First-principles data

## tetragonal Ga3InTl4Se8 in P-42m, #111
PBEsol results
calculated electronic band gap: 0.30 eV

## lautite (CuAsS) in Pnma, #62, (0 0 1) face, film thickness 5.4 Å
r2SCAN results
calculated electronic band gap: 0.00 eV

## tetragonal lithium gallium sulfide in I-42d, #122, (1 1 0) face, film thickness 8.0 Å
optB88-vdW results
calculated electronic band gap: 2.77 eV
observed: bulk LiGaS2 (orthorhombic Pna21): band gap 4.15 eV (single crystal, optical absorption)

## Tl6Al4Ga2S3Se9 in Cm
HSE06@PBE results
calculated electronic band gap: 1.08 eV

## diamond cubic elemental silicon, (1 1 0) face, slab thickness 17.4 Å, H-passivated
HSE06 results
calculated electronic band gap: 1.51 eV
observed: bulk Si (Fd-3m): band gap 1.1 eV (bulk)

## tetragonal thallium gallium ditelluride in I4/mcm, #140, (1 0 1) face, film thickness 7.9 Å
PBE results
calculated electronic band gap: 0.85 eV
observed: bulk TlGaTe2 (I4/mcm): band gap 0.84 eV (thermal gap from electrical transport)

## rhombohedral NbTaLi2O6 in R3, #146
r²SCAN0 results
calculated electronic band gap: 6.10 eV

## disodium sulfide, (111)-oriented film, approximately 11 Å thick, with Li on the outermost Na sites
HSE06@PBE results
calculated electronic band gap: 3.72 eV